Computed values

Compound, Space group, System, Theory, Remark, Result, lab value
VY₃O₆, #36, (1 1 0) face, DFT-r2SCAN, -, E_surf 1.0 J/m2, -
MgZnO2, Pmc21, -, the Bethe-Salpeter equation (on r2SCAN's bands), -, BSE-calculated electron–hole binding energy of the lowest-lying spin-singlet exciton 0.356 eV; energy offset ΔE of the lowest optically bright exciton from the lowest singlet state 0.000 meV; splitting between the lowest singlet and the first non-dark singlet 0.000 meV; total oscillator strength f_tot of the first bright exciton 0.63 per nm³; oscillator strength of the first bright exciton along its strongest polarization direction 1.9 per nm³; singlet–triplet energy gap ΔE_ST 35.4 meV, -
Pr₂SiO₄CN₂, #2, -, Boltzmann equation in r2SCAN, -, "wave-like tunneling fraction of the lattice thermal conductivity at 300 K from the Boltzmann transport equation with r2SCAN 17.03 %; lattice thermal conductivity anisotropy ratio κ_max/κ_min at 300 K (BTE, r2SCAN) 1.83; smallest principal value of the lattice thermal conductivity tensor at 300 K calculated with the r²SCAN functional 1.70 W/(m K); r2SCAN Boltzmann-equation mean phonon linewidth relative to frequency at 300 K 3.36 %; average lattice thermal conductivity at 300 K from the Boltzmann transport equation with r2SCAN 2.46 W/(m K)", -
pyrochlore Nb₂Hg₂O₇, -, -, DFT-r2SCAN, -, ΔE_f -2.0 eV atom⁻¹, -
TaNaSiO₅, #15, -, DD-RSH-CAM with spin-orbit coupling, -, "theoretical smallest vertical gap relative to the band gap E_g, both from DD-RSH-CAM 0.00 eV", -
chalcopyrite AGSe, -, -, r2SCAN+rVV10, -, ΔE_f -0.5 eV atom⁻¹, "formation enthalpy = -239.4 kJ/mol, or -0.6203 eV/atom (298 K, EMF)"
Ti2NbO6, P-31m, -, DFT-r2SCAN, -, net magnetic moment μ 0.1 μB per atom, -
ditellurium pentoxide, #4, -, DFT-r2SCAN, -, high-frequency dielectric constant ε_∞ (r2SCAN) 4.27, -
Ti₂Tb₂O₅S₂, #139, -, DFT-HSE06, 4f levels left out, theoretical energy gap 1.9 eV, -
Heusler TiCo₂Ge, -, -, DFT-r2SCAN, -, mass density 8.11 g/cm^3; formation energy ΔE_cp relative to the most competing phases -51 meV atom⁻¹; cohesive energy (E_coh) 4.99 eV atom⁻¹; density of states at the Fermi level 0.20 per eV per atom, -
TaTi, #11, -, "r2SCAN, from the optical spectrum", -, free-carrier plasma energy 3.12 eV, -
NdNa₂P₅O₁₅, #9, -, DFT-r2SCAN, -, ΔE_f -2.6 eV atom⁻¹, -
TiNb3O6, R-3, -, "G0W0 from r2SCAN, with spin-orbit coupling where it matters, at 300 K", -, DOS mass of electrons m_de from G0W0 quasiparticle bands 6.01 m0, -
rhombohedral BiAlO3, R3c, -, r2SCAN0, -, net magnetic moment μ 0.0 μB per atom, -
Ni₃TiY₂, #166, -, DFT-r2SCAN, -, mass density 6.68 g/cm^3; formation energy ΔE_cp relative to the most competing phases 105 meV atom⁻¹; cohesive energy (E_coh) 4.76 eV atom⁻¹; density of states at the Fermi level 0.82 per eV per atom, -
wolframite-type magnesium tungsten oxide, -, -, DFT-HSE06, -, theoretical minimum direct energy gap 4.93 eV, "optical gap = 4.17 eV (at an unstated temperature, by ultraviolet–visible spectroscopy, on a sample made by solid-state reaction)"